| compound | space group | system | method | remark | result | experiment |
|---|---|---|---|---|---|---|
| ordered Hf0.5Zr0.5N | P-6m2, No. 187 | biaxial ε∥ = +0.8%, (0001) plane | PBE | - | density of states within about 0.2 eV of the Fermi energy 0.247 states/eV per atom | - |
| Al7NiLa2 | I4_1md, No. 109 | - | PBE | - | cell parameter a 6.174 Å; c-axis length 21.26 Å | - |
| cubic SZO | - | - | SCAN | - | lowest optical phonon frequency at Γ (imaginary shown as negative) -70.66 cm⁻¹ | - |
| CuCrSeTe | P3m1, No. 156 | uniaxial strain ε = +1.6% along [0001] | MACE-MPA-0 (machine-learned potential) | - | atomic volume 20.0 A^3/atom | - |
| rock-salt LaSb | Fm-3m | - | MS2 | - | theoretical energy band gap 0.00 eV | band gap 0 eV (NaCl type, a metal, no gap) |
| MoWC | I-4m2, No. 119 | - | PBEsol | - | atomic volume 12.2 A^3/atom | - |
| SnAg3 | P-6m2, No. 187 | at p = 2.5 GPa | r2SCAN | - | atomic volume 19.0 A^3/atom | SnAg3 (Pmmn) at ambient pressure: volume 18.49 Å³/atom (diffraction) |
| LiAgClBr | P3m1, No. 156 | biaxial ε∥ = +3%, (10-10) plane | PBE+D4 | without LO-TO splitting | highest optical phonon frequency at Γ 251 cm⁻¹ | - |
| MgHgSe2 | R3m | +0.8% biaxial strain in the (0001) plane | vdW-DF-C09 | - | strain energy 0.902 meV per atom; average in-plane stress (σxx + σyy)/2 (tensile > 0) 0.625 GPa | - |
| rhombohedral antimony | R-3m, No. 166 | biaxial ε∥ = -1.5%, (10-10) plane | LDA | doubtful: the k-mesh, or the interpolation on it, may be too coarse | density of states within about 0.2 eV of the Fermi energy 0.083 states/eV per atom | - |
| tin(IV) chloride (SnCl4) | P2/c, No. 13 | biaxial ε∥ = +0.8%, (001) plane | r2SCAN+D3(BJ) | doubtful | hole effective mass mh* harmonically averaged over directions 1.998 mₑ | - |
| ZrNb | P21/m | - | vdW-DF | - | atomic volume 21.1 A^3/atom | - |
| ordered LiMg0.5Cd0.5 | Fm-3m, No. 225 | - | PBE+SOC | - | density of states within about 0.2 eV of the Fermi energy 0.357 states/eV per atom; average vF 9.683 10⁵ m/s | - |
| ordered Ta0.75Nb0.25C | Cmmm, No. 65 | - | r2SCAN | - | cell parameter a 6.325 Å; b-axis length 8.931 Å; c-axis length 3.165 Å; theoretical density 12.70 g/cm^3; nearest-neighbor distance averaged over all atoms 2.228 Å | - |
| tetragonal LiH2N | - | at p = 2 GPa | PBEsol | - | lowest optical phonon frequency at Γ (imaginary shown as negative) 123.7 cm⁻¹; mean electronic dielectric constant ε∞ 2.910; directionally averaged long-wavelength refractive index 1.706; optical anisotropy Δn (ne − no) 0.025 | - |
| β-NbNO | - | biaxial ε∥ = -1.5%, (001) plane | HSE06@PBE | - | theoretical direct band gap 3.194 eV | NbNO (P21/c): optical gap 2.1 eV (at an unstated temperature, on a film) |